{"compound": "rhombohedral Ni2AuSn4", "space_group": "R-3m, #166", "system": "+3.6% biaxial strain in the (11-20) plane, other dimensions held", "method": "GGA-PBEsol", "D(E) averaged from about 0.2 eV below to about 0.2 eV above EF [states/eV per atom]": 0.416, "strain energy per atom [meV/atom]": 32.52, "average of the two in-plane principal stresses (tension taken as positive) [GPa]": 6.768}
{"compound": "RuCo3Ni3", "space_group": "R3m", "system": "+2.25% biaxial strain in the (0001) plane, other dimensions held", "method": "r²SCAN", "mean distance to the closest neighbouring atom [Å]": 2.501, "smallest first-neighbour distance of nickel [Å]": 2.483, "longest Ni bond length in the first coordination shell [Å]": 2.584}
{"compound": "L12 Fe3Ge", "system": "+2% uniaxial strain along [001], other dimensions held", "method": "WC", "magnetic moment per atom [μB per atom]": 1.56, "experiment": "unstrained Fe3Ge (cubic L1_2 (ε1), Pm-3m): saturation moment per atom 1.65 μB (0 K)"}
{"compound": "rhombohedral indium zinc sulfide", "method": "r2SCAN+D3(BJ)", "a [Å]": 3.873, "unit cell dimension c [Å]": 36.64, "volumetric mass density [g/cm3]": 4.429, "mean distance to the closest neighbouring atom [Å]": 2.436, "experiment": "a = 3.85, c = 37.1 Å (In2ZnS4 type, rhombohedral (hR7)), density 4.42 g/cm³ ((III)a layered polytype)"}
{"compound": "α-krypton(II) fluoride", "system": "at 2 GPa", "method": "r2SCAN+rVV10", "remark": "doubtful", "orientationally averaged effective hole mass (harmonic average) [m_0]": 2.203}
{"compound": "cubic FeAl (iron monoaluminide)", "space_group": "Pm-3m, #221", "system": "+1.6% biaxial strain in the (111) plane, other dimensions held", "method": "HSE06", "D(E) averaged from about 0.2 eV below to about 0.2 eV above EF [states/eV per atom]": 0.338, "near-EF spin polarization [%]": -45.42, "largest on-site spin moment [μ_B]": 2.570, "experiment": "unstrained FeAl (Pm-3m): ordered moment 0 μB (for Fe)"}
{"compound": "monoclinic CuCl2 (cupric chloride)", "space_group": "P21/c, #14", "method": "LDA", "theoretical band gap Eg [eV]": 0.00}
{"compound": "orthorhombic HfSeTe", "space_group": "I212121, #24", "method": "TPSS", "median photon energy of the optical transitions [eV]": 4.071}
{"compound": "hexagonal MoGa2", "space_group": "P6222, #180", "system": "+0.75% biaxial strain in the (0001) plane", "method": "r²SCAN", "strain perpendicular to the (0001) plane [%]": -0.290}
{"compound": "trigonal Mo2V2STe7", "space_group": "P3m1, #156", "method": "rev-vdW-DF2", "a [Å]": 3.507, "unit cell dimension c [Å]": 27.24, "volumetric mass density [g/cm3]": 6.978, "mean distance to the closest neighbouring atom [Å]": 2.661, "smallest first-neighbour distance of molybdenum [Å]": 2.724, "longest Mo bond length in the first coordination shell [Å]": 2.728}
{"compound": "monoclinic Au2Al2SeS3", "space_group": "C2, #5", "method": "GGA-PBEsol", "remark": "doubtful", "orientationally averaged effective hole mass (harmonic average) [m_0]": 0.631}
{"compound": "rhombohedral Au2InSn", "space_group": "R-3m, #166", "method": "OFR2", "remark": "doubtful: it relaxed to a cell whose proportions differ from the given one's by over 8%", "volume [Å3/atom]": 22.5}
{"compound": "orthorhombic ScMo2AlIn3", "space_group": "Cmmm, #65", "system": "Cmmm order with 25% unlike pairs", "method": "r2SCAN+D3(BJ)", "D(E) averaged from about 0.4 eV below to about 0.4 eV above EF [states/eV per atom]": 0.531}
{"compound": "CrVO4-type aluminum orthophosphate", "method": "SevenNet-l3i5 (machine-learned potential)", "volume [Å3/atom]": 10.0, "experiment": "AlPO4 (P3221): volume 12.88 Å³/atom (298 K, diffraction)"}
{"compound": "monoclinic TiPdAu6", "space_group": "C2/m, #12", "method": "r²SCAN", "a [Å]": 8.990, "cell length b [Å]": 4.092, "unit cell dimension c [Å]": 8.312, "volumetric mass density [g/cm3]": 16.40, "mean distance to the closest neighbouring atom [Å]": 2.837, "lattice angle β of the conventional cell [deg]": 117.8}
{"compound": "orthorhombic ZnP2 (zinc diphosphide)", "space_group": "Pna21, #33", "method": "PET-MAD-S 1.6 (machine-learned potential)", "lowest optical phonon frequency at Γ (imaginary shown as negative) [1/cm]": 84.15}
{"compound": "trigonal V2Se3", "space_group": "P-31c, #163", "system": "on the lattice of Cr2Se3", "method": "vdW-DF", "D(E) averaged from about 0.4 eV below to about 0.4 eV above EF [states/eV per atom]": 0.796, "near-EF spin polarization [%]": 94.33, "largest on-site spin moment [μ_B]": 2.069}
{"compound": "orthorhombic GaAlNP", "space_group": "Pmn21, #31", "method": "r2SCAN+D3(BJ)", "remark": "doubtful: the gap is so narrow that the bands may be crossed or inverted", "theoretical lowest direct bandgap [eV]": 0.092}
{"compound": "orthorhombic Mg3Sb2O8", "space_group": "Cmce, #64", "method": "DD-PBE0", "theoretical band gap Eg [eV]": 4.30}
{"compound": "monoclinic CaMnCl4", "space_group": "P2/m, #10", "method": "MGGAC", "largest on-site spin moment [μ_B]": 4.599}
{"compound": "tetragonal Mn6GaGe", "space_group": "P4/mmm, #123", "method": "GGA-PBEsol", "remark": "not the ground state", "formation enthalpy [eV per atom]": -0.03}
{"compound": "trigonal Mn2Co3In", "space_group": "P-3m1, #164", "method": "GGA-PBEsol", "remark": "doubtful", "D(E) averaged from about 0.4 eV below to about 0.4 eV above EF [states/eV per atom]": 0.834, "near-EF spin polarization [%]": 51.20}
{"compound": "Be3HgS4", "space_group": "P-43m", "method": "HSE06", "theoretical band gap Eg [eV]": 3.43}
{"compound": "triclinic V2AgO6", "space_group": "P-1, #2", "system": "at 6 GPa", "method": "r²SCAN", "magnetic moment per atom [μB per atom]": 0.02}